Zr4TlC3 (zirconium thallium carbide) (space group #194); PBEsol; density: 8.16 g/cm³; energy above competing phases: 3 meV/atom; states at Fermi level: 0.25 per eV per atom
spinel Sc2ZnO4; LDA; volume: 11.4 Å³ per atom
CdZn3O4 (space group P3m1); HSE06; calculated least direct gap: 1.75 eV; calculated band gap with spin-orbit coupling: 1.74 eV; density: 5.97 g/cm³; energy above competing phases: 42 meV/atom [experimental value: CdZn3O4 (alloy, P63mc): band gap 2.46 eV (film, near-band-edge luminescence)]
MgTi4Co5 intermetallic (space group #166); r2SCAN+rVV10; mean energy of a set of vacancies: 1.90 eV